DFT results

Crystal & Space group & System & Functional & Remark & Result & measured \\
\hline
ZnMgO$_2$ & I$\bar{4}$2d & - & DD-r²SCANH with spin-orbit coupling & - & DD-r²SCANH direct–fundamental gap difference E$_g$,dir − E$_g$ 0.00 eV & - \\
PbNaF$_3$ & Pnma & - & r2SCAN meta-GGA & - & cell volume per atom 15.0 Å³/atom & - \\
orthorhombic ZnGeN2 & Pna21 & - & G0W0 from r²SCAN, before the exciton & - & calculated QP gap E$_g$ (G₀W₀, no e–h interaction) 3.45 eV & - \\
Ag$_2$Sr$_5$O$_8$ (001) & Immm & - & r2SCAN meta-GGA & - & surface energy σ 0.73 J/m2 & - \\
TiCa$_2$O$_4$ & P4$_1$22 & - & r²SCANh & - & ε$_s$ 16.5 & - \\
CsBaBi2 & P4/mmm & - & r2SCAN meta-GGA & - & ρ 6.26 g/cm³; decomposition energy (negative if stable) 22 meV atom⁻¹; cohesion energy 2.61 eV atom⁻¹; density of states at the Fermi energy 0.46 per eV per atom & - \\
CaCoSi2 & P21/m & - & isotropic Eliashberg theory in r²SCAN & - & T$_c$ obtained from the isotropic Eliashberg equations with the r²SCAN functional 0.0 K & - \\
GaMgNd & P$\bar{6}$2m & - & r2SCAN meta-GGA & - & visible light transmittance of a film 10 nm thick 19 %; −ε$_1$/ε$_2$ at 633 nm 0.091; reflectance at 633 nm 60 %; 633 nm reflectivity contrast between light polarizations 2 points & - \\
GaZnAu & F$\bar{4}$3m & - & G0W0 from r²SCAN & - & excited-electron lifetime at 2 eV from one-shot GW 9.4 fs; mean free path for inelastic scattering of 2 eV electrons at the G0W0 level 10.4 nm; mean free path for inelastic scattering of 5 eV electrons at the G0W0 level 3.18 nm; quasihole lifetime at 2 eV from one-shot GW 7.1 fs; inelastic mean free path (IMFP) of 2 eV holes from G₀W₀ 8.3 nm & - \\
ScBi$_3$Se$_6$ & P2$_1$/m & - & strained cells' stresses (r²SCAN+rVV10) & - & longitudinal modulus used as AMSET input 55 GPa & - \\
NiCu$_2$O$_3$ & Pmmn & - & r²SCAN+U & - & maximum on-site magnetic moment 1.65 μB; J$_s$ 0.00 T; energy by which FM order is favored over the best competing order -107 meV per magnetic atom & - \\
Rh$_6$SrSi$_4$ (10$\bar{1}$0) & P$\bar{6}$m2 & - & r2SCAN meta-GGA & - & surface energy σ 1.90 J/m2 & - \\
AlCuEr$_2$ & P4/mmm & - & r2SCAN meta-GGA & - & ρ 8.31 g/cm³; decomposition energy (negative if stable) 31 meV atom⁻¹; density of states at the Fermi energy 0.61 per eV per atom & - \\
LiY3Te4 & R-3m & - & r²SCAN+rVV10 & - & elastic shear modulus 24 GPa; E 61 GPa & - \\
InZnAsTe & R3m & - & Boltzmann equation in r²SCAN & - & fractional contribution of intermode tunnelling to κ$_{ph}$ at T = 300 K from the phonon Boltzmann equation in r2SCAN 0.53 %; max/min LTC anisotropy at 300 K (DFT-r2SCAN + BTE) 1.25; 300 K lattice thermal conductivity (LTC) in the lowest-κ direction from r2SCAN Boltzmann transport calculations 10.14 W/mK; mean fractional phonon linewidth at T = 300 K from r²SCAN Boltzmann transport calculations 1.53 %; average lattice thermal conductivity at 300 K (r2SCAN) 11.8 W/mK & - \\
Y3Cu3Sb4 & I-43d & - & HSE06 hybrid DFT & - & lattice contribution to the a-axis thermal conductivity at 300 K (HSE06 + BTE) 2.54 W/mK; lattice contribution to the thermal conductivity along b at 300 K (Boltzmann transport, HSE06 hybrid functional) 2.54 W/mK; κ$_L$,c (300 K, BTE, HSE06) 2.54 W/mK; HSE06 BTE mean free path Λ$_{50}$ at 50% thermal conductivity accumulation at 300 K 26.5 nm; direction-averaged LTC in the isotopically pure limit at 300 K (phonon BTE at the HSE06 level) 2.56 W/mK; four-phonon scattering rate normalized to the total rate for heat-carrying phonons at 300 K (BTE at the HSE06 level) 5.5 % & thermal conductivity = 3.8 W/(m K) (300 K, less the electrons' part) \\
trigonal lithium niobate (11$\bar{2}$0) & - & - & r2SCAN meta-GGA & - & surface energy σ 1.19 J/m2 & - \\
cadmium metagermanate (CdGeO$_3$) & C2/c & - & DD-r²SCANH with spin-orbit coupling & - & DD-r²SCANH direct–fundamental gap difference E$_g$,dir − E$_g$ 0.17 eV & - \\
CdHgCa$_2$Se$_4$ & I$\bar{4}$2m & - & r²SCAN+rVV10 & - & cell volume per atom 31.7 Å³/atom & - \\
CsPO2N2H4 & P43212 & - & an optimally tuned hybrid (PBE-based, with a spin-orbit correction) & - & calculated smallest vertical gap minus fundamental gap at the optimally tuned hybrid level 0.00 eV & - \\
Nd3Te4 & I4/mmm & - & r2SCAN meta-GGA & - & cell volume per atom 36.1 Å³/atom & Nd3Te4 (I-43d): volume = 29.95 Å³/atom (diffraction) \\
inverse spinel nickel ferrite & Imma & start: r²SCAN & spin-polarised G0W0 from r²SCAN & - & E(lowest empty d) − E$_{CBM}$ (G0W0, r2SCAN starting point) 0.00 eV & - \\
NpNd$_6$O$_{12}$ & R$\bar{3}$ & - & r2SCAN meta-GGA & 4f moments left out; the magnetic order is undecided & maximum on-site magnetic moment 1.04 μB; J$_s$ 0.04 T; energy by which FM order is favored over the best competing order 0.0 meV per magnetic atom & - \\
iron cobaltite (Co$_2$FeO$_4$) & Imma & (110) surface plane & r2SCAN meta-GGA & - & ionization potential (IP) 4.60 eV & - \\